Calculated properties

| formula | space group | system | method | κ_lat,c (300 K, BTE, PBEsol) [W m⁻¹ K⁻¹] | observed |
|---|---|---|---|---|---|
| α-Si3N4 | P31c | temperature: 300 | GGA-PBEsol | 142.81 | thermal conductivity = 59 W/(m K) (300 K) |
| CaMg2Bi2 | P-3m1, #164 | temperature: 300, grain: 20 | GGA-PBEsol | 4.14 | thermal conductivity = 2.9 W/(m K) (polycrystal, 302 K, less the electrons' part) |
| MgHg2Se2S | Cmc2_1, #36 | temperature: 300 | GGA-PBEsol | 0.87 | - |
| CsLiZnS2 | I-4m2, #119 | temperature: 300, grain: 50 | GGA-PBEsol | 1.46 | - |